DFT results

DFT-PBE predicts that MoW6Ta [P2/m] has a formation energy per atom of -0.04 eV atom⁻¹.

As measured, SnO (P4/nmm) has a formation enthalpy of -280.7 kJ/mol, or -1.455 eV/atom (298 K). r2SCAN+rVV10 gives SnO [Cmce] a formation energy per atom of -1.30 eV atom⁻¹.

DFT-PBEsol predicts that brownmillerite-type In2Sr2O5 has a formation energy per atom of -2.20 eV atom⁻¹.

When Si3N4 (P63/m) is measured, the formation enthalpy is -828 kJ/mol (powder, 298.15 K, fluorine combustion calorimetry). rSCAN gives β-Si3N4 (remark: doubtful: it includes the strain energy of another functional's geometry) a formation energy per atom of -1.24 eV atom⁻¹.

DFT-r2SCAN predicts that SnHf3O8 [P-4m2] (remark: doubtful: it includes the strain energy of another functional's geometry) has a formation energy per atom of -3.34 eV atom⁻¹.

SevenNet-0 (machine-learned potential) gives Ba2BiNbO6 [Pmm2] a formation energy per atom of -2.40 eV atom⁻¹.

SevenNet-l3i5 (machine-learned potential) predicts that YHF2 [P4/mmm] has a formation energy per atom of -2.85 eV atom⁻¹.

SevenNet-l3i5+D3(BJ) (machine-learned potential) gives ScInF6 [P-3m1] a formation energy per atom of -3.20 eV atom⁻¹.

DFT-PBEsol predicts that NiPtGe2 [Pmn21] has a formation energy per atom of -0.43 eV atom⁻¹.

DFT-r2SCAN gives behierite (BTaO4) a formation energy per atom of -2.93 eV atom⁻¹.

DFT-PBEsol predicts that ordered In0.625Ga0.375 [Pmmm] has a formation energy per atom of 0.04 eV atom⁻¹.

DFT-PBE predicts that CsLiTa2O6 [R3m] has a formation energy per atom of -2.49 eV atom⁻¹.

DFT-PBE gives GaAuSe2 [R3m] a formation energy per atom of -0.26 eV atom⁻¹.

DFT-PBEsol gives TaTiSiGe [Pmmm] a formation energy per atom of -0.41 eV atom⁻¹.

PET-MAD-S 1.6 (machine-learned potential) predicts that AlIn2Sc3N6 [P3m1] has a formation energy per atom of -1.22 eV atom⁻¹.

PET-MAD-S 1.6 (machine-learned potential) gives CdPbGeTe4 [I-4] a formation energy per atom of -0.24 eV atom⁻¹.